AK13 predicts that MgZn5S4Se2 (space group P3m1) (at 1 GPa) has a calculated band gap of 3.12 eV.

DFT-LDA predicts that rhombohedral InSc2P (space group R-3m, no. 166) has a calculated band gap of 0.00 eV.

HSEsol gives LaAgSeSO8 (space group P3m1) a calculated band gap of 4.77 eV.

HISS predicts that orthorhombic AuIrHf (space group Cmcm, no. 63) has a calculated band gap of 0.00 eV.

HSE06 hybrid DFT predicts that monoclinic C8H28F10N4O2Ti2 (space group P2_1/c, no. 14) (remark: not the ground state) has a calculated band gap of 2.23 eV.

WC gives hexagonal Zr3O (space group P6_322, no. 182) ((0001) in-plane biaxial strain of +1%) a calculated band gap of 0.00 eV.

HSE06 hybrid DFT predicts that C26H18N4Ni (space group Cmc21) (at 1.5 GPa) has a calculated band gap of 2.09 eV.

MN12-SX predicts that Cs2HgSe2 (space group C2/m) has a calculated band gap of 1.97 eV. Measurements on Cs2HgSe2 (Pbam) find an optical gap of 3.0 eV (at an unstated temperature, by diffuse reflectance, on a powder).

DFT-LDA predicts that monoclinic Ga4Te2SeS (space group Pm, no. 6) (uniaxially strained by -1% along [010]) has a calculated band gap of 0.41 eV.

HSE06 hybrid DFT gives CaCu2GeSe4 (space group I-4) a calculated band gap of 1.52 eV.

LAK predicts that orthorhombic Sn4Pd (space group Ccce, no. 68) (uniaxially strained by +1% along [100]) has a calculated band gap of 0.00 eV.

AM05 gives rhombohedral Bi2Mg2SrO8 (space group R-3, no. 148) a calculated band gap of 0.89 eV.

r2SCAN meta-GGA predicts that rhombohedral Pb7SSe4Te2 (space group R-3m, no. 166) (uniaxially strained by +0.8% along [11-20]) has a calculated band gap of 0.76 eV.

LAK gives orthorhombic B2Al3As4Sb (space group Imm2, no. 44) a calculated band gap of 0.55 eV.

HSE06+D3 gives triclinic C6H6BIO2 (space group P-1, no. 2) a calculated band gap of 4.46 eV.

PBEsol0 predicts that stannite-type SnCu2MgS4 has a calculated band gap of 2.11 eV. In experiments on SnCu2MgS4 (I-42m), the band gap is 1.6 eV.

SCAN predicts that PdPt2AgO6 (space group Cmmm) (+2.4% biaxial strain in the (001) plane) has a calculated band gap of 0.00 eV.

GAM predicts that tetragonal Pt4Ti3 (space group I4/mmm, no. 139) has a calculated band gap of 0.00 eV.

r2SCAN meta-GGA gives monoclinic Hf2N2O (space group C2/m, no. 12) ((001) in-plane biaxial strain of -2%) a calculated band gap of 2.30 eV.

HSE06 hybrid DFT predicts that trigonal NaKFrSb (space group P-3m1, no. 164) has a calculated band gap of 0.70 eV.

HSE06 hybrid DFT predicts that cubic double perovskite TaCrSr2O6 (↑↓↑↓ spin stacking of (001) planes) has a calculated band gap of 3.80 eV.

r2SCAN meta-GGA gives rhombohedral Ga2Al2BP5 (space group R3m, no. 160) (R3m chemical order, 0% hetero-pairs) a calculated band gap of 0.99 eV.

DFT (PBEsol) gives orthorhombic Ti5ZrN8 (space group Cmmm, no. 65) a calculated band gap of 0.00 eV.

HSE06 hybrid DFT predicts that tetragonal CoHgC4N4Se4 (space group I-4, no. 82) (remark: doubtful: the k-points may have missed a band edge, or a crossing of bands) has a calculated band gap of 3.22 eV.

rSCAN predicts that hexagonal AlTa5C2 (space group P-6m2, no. 187) has a calculated band gap of 0.00 eV.

DSH predicts that cubic Ba2NaO6At (space group Fm-3m, no. 225) (under uniaxial strain of -3.6% in the [001] direction, other dimensions fixed) has a calculated band gap of 4.55 eV.

PBEsol+DMFT predicts that tetragonal NbF4 (niobium tetrafluoride) (space group I4/mmm, no. 139) ((001) in-plane biaxial strain of +2%) has a calculated band gap of 0.84 eV.

HSE06 hybrid DFT predicts that orthorhombic PbHfO3 (lead hafnate) (space group Amm2, no. 38) has a calculated band gap of 3.71 eV. As measured, PbHfO3 (perovskite, Pbam) has a band gap of 3.4 eV (optical measurement).

r2SCAN meta-GGA gives rhombohedral Mg2Cd5Te7 (space group R3m, no. 160) (uniaxially strained by -0.8% along [0001]) a calculated band gap of 1.52 eV.

HSE06+D3 predicts that C14H14Cl2N2O4Pt (space group C2/c) (at 4.5 GPa) has a calculated band gap of 3.34 eV.

HSE06 hybrid DFT gives monoclinic Ga7P2As3Sb2 (space group Cm, no. 8) a calculated band gap of 0.93 eV.

HSE06 hybrid DFT predicts that tetragonal Ti2ZrSnO8 (space group P422, no. 89) has a calculated band gap of 2.82 eV.